{"compound": "ordered KSe0.5S0.5", "space_group": "P63mc", "method": "LDA", "atomic volume [Å3/atom]": 28.8}
{"compound": "ordered HgSe0.5S0.25Te0.25", "space_group": "Pm", "method": "PBEsol", "atomic volume [Å3/atom]": 29.3}
{"compound": "CsC2", "space_group": "I4/mmm", "method": "r2SCAN", "atomic volume [Å3/atom]": 29.7}
{"compound": "Cs2K2ZnBiP", "space_group": "R3m", "method": "HSE06", "atomic volume [Å3/atom]": 44.8}
{"compound": "HgPbSTe", "space_group": "Pmm2", "method": "LDA", "atomic volume [Å3/atom]": 33.3}
{"compound": "Ni2HfSi2", "space_group": "I4/mmm", "system": "-2% axial strain in the [001] direction", "method": "LDA", "atomic volume [Å3/atom]": 12.9}
{"compound": "VZr2C3", "space_group": "P4/mmm", "method": "r2SCAN+SOC", "atomic volume [Å3/atom]": 11.8}
{"compound": "Ag7Ir", "space_group": "Fm-3m", "system": "(001) in-plane biaxial strain of -1.5%", "method": "r2SCAN+SOC", "atomic volume [Å3/atom]": 16.6}
{"compound": "rock-salt sodium bromide", "space_group": "Fm-3m", "method": "PBEsol", "atomic volume [Å3/atom]": 26.0, "lab value": "volume = 26.64 Å³/atom (diffraction)"}
{"compound": "Ga2HgPdLa", "space_group": "I-4m2", "method": "BEEF-vdW", "atomic volume [Å3/atom]": 22.0}
{"compound": "BaN3Cl", "space_group": "P21/m", "method": "PBEsol", "atomic volume [Å3/atom]": 18.7}
{"compound": "InBNP", "space_group": "P3m1", "system": "at 7.5 GPa", "method": "PBEsol", "atomic volume [Å3/atom]": 13.0}
{"compound": "YAgZnAl2", "space_group": "I4mm", "method": "PET-MAD-S 1.6 (machine-learned potential)", "atomic volume [Å3/atom]": 19.1}
{"compound": "ordered In0.25Ga0.5Al0.25P", "space_group": "Amm2", "method": "LDA", "atomic volume [Å3/atom]": 21.0}
{"compound": "ordered In0.75Ga0.25S", "space_group": "Cmcm", "method": "SevenNet-0 (machine-learned potential)", "atomic volume [Å3/atom]": 25.6}
{"compound": "WSTe", "space_group": "R3m", "system": "(0001) in-plane biaxial strain of +2%", "method": "BEEF-vdW", "atomic volume [Å3/atom]": 23.9}
{"compound": "GaAgSr", "space_group": "Imm2", "method": "PET-OMAD-S (machine-learned potential)", "atomic volume [Å3/atom]": 23.5}
{"compound": "RuWTa", "space_group": "Amm2", "method": "r2SCAN+SOC", "atomic volume [Å3/atom]": 15.8}
{"compound": "HP-clinoenstatite magnesium metasilicate", "system": "(001) in-plane biaxial strain of -2.25%", "method": "AM05", "atomic volume [Å3/atom]": 9.9, "lab value": "unstrained MgSiO3 (Pbca): volume = 10.40 Å³/atom (diffraction)"}
{"compound": "Li3Ag3In2Al4Se12", "space_group": "I-4", "method": "r2SCAN", "atomic volume [Å3/atom]": 24.9}
{"compound": "Ni8YLaGe2", "space_group": "Immm", "method": "PBEsol", "atomic volume [Å3/atom]": 13.9}
{"compound": "SiGe", "space_group": "Iba2", "method": "GFN1-xTB (tight binding)", "atomic volume [Å3/atom]": 21.3}
{"compound": "gamma-dimagnesium silicate", "method": "r2SCAN+D4", "atomic volume [Å3/atom]": 9.3, "lab value": "volume = 9.36 Å³/atom (diffraction)"}
{"compound": "Zn2CuMg", "space_group": "Cmmm", "method": "r2SCAN", "atomic volume [Å3/atom]": 14.5}